Q: What does r2SCAN give for Ti2N2O (I4/mmm) (remark: without LO-TO splitting)?
A: The maximum zone-center phonon frequency (no LO-TO splitting) is 782 cm-1.

Task: estimate the PET-OMat-S (machine-learned potential) result for Ge3S2Se (Immm) (remark: without LO-TO splitting).
Answer: maximum zone-center phonon frequency (no LO-TO splitting) 193 cm-1

Task: estimate the r2SCAN result for Mg3SeTe2 (Imm2) (ε_biax = +2.25% in the (010) plane) (remark: without LO-TO splitting).
Answer: maximum zone-center phonon frequency (no LO-TO splitting) 277 cm-1

Q: What does GFN1-xTB (tight binding) give for wurtzite BP (P6_3mc) (remark: without LO-TO splitting)?
A: The maximum zone-center phonon frequency (no LO-TO splitting) is 789 cm-1.
As measured, BP (zinc blende, F-43m) has a highest zone-centre phonon of 794 cm⁻¹ (300 K, Raman scattering).

Task: estimate the SevenNet-l3i5 (machine-learned potential) result for ZnGePSb (I2_12_12_1) (remark: without LO-TO splitting).
Answer: maximum zone-center phonon frequency (no LO-TO splitting) 301 cm-1

Task: estimate the PBE result for BAlSb2 (P-4m2) (remark: without LO-TO splitting).
Answer: maximum zone-center phonon frequency (no LO-TO splitting) 498 cm-1

Q: What does Stillinger-Weber (force field) give for CdZnSeTe (R3m) (ε_biax = -2.4% in the (10-10) plane) (remark: without LO-TO splitting)?
A: The maximum zone-center phonon frequency (no LO-TO splitting) is 309 cm-1.

Task: estimate the PBEsol result for ScCuOTe (Pmm2) (remark: without LO-TO splitting).
Answer: maximum zone-center phonon frequency (no LO-TO splitting) 437 cm-1

Q: What does rVV10 give for CdI2-type MgI2 (ε_biax = +0.8% in the (0001) plane) (remark: without LO-TO splitting)?
A: The maximum zone-center phonon frequency (no LO-TO splitting) is 243 cm-1.

Q: What does MACE-MPA-0 (machine-learned potential) give for Hf2ZrNbO8 (Cmmm) (remark: without LO-TO splitting)?
A: The maximum zone-center phonon frequency (no LO-TO splitting) is 661 cm-1.

Task: estimate the MACE-MPA-0 (machine-learned potential) result for Ge4S2SeTe (I-4m2) (remark: without LO-TO splitting).
Answer: maximum zone-center phonon frequency (no LO-TO splitting) 178 cm-1

Task: estimate the PET-OMat-S (machine-learned potential) result for TiGe3 (Pm-3n) (remark: without LO-TO splitting).
Answer: maximum zone-center phonon frequency (no LO-TO splitting) 246 cm-1

Q: What does MACE-MPA-0 (machine-learned potential) give for hcp Cu (+3% strain applied along the [11-20] axis) (remark: without LO-TO splitting)?
A: The maximum zone-center phonon frequency (no LO-TO splitting) is 236 cm-1.

Task: estimate the PBEsol result for zinc-blende ZnSe (remark: without LO-TO splitting).
Answer: maximum zone-center phonon frequency (no LO-TO splitting) 209 cm-1
As measured, it has a highest zone-centre phonon of 205 cm⁻¹ (zinc blende, powder, 300 K, Raman scattering).

Q: What does PET-OMAD-S (machine-learned potential) give for InGaSeTe (P4/mmm) (remark: without LO-TO splitting)?
A: The maximum zone-center phonon frequency (no LO-TO splitting) is 170 cm-1.

Task: estimate the LDA result for Al2SeS (P-3m1) (on the lattice of Ga2SeS) (remark: without LO-TO splitting).
Answer: maximum zone-center phonon frequency (no LO-TO splitting) 479 cm-1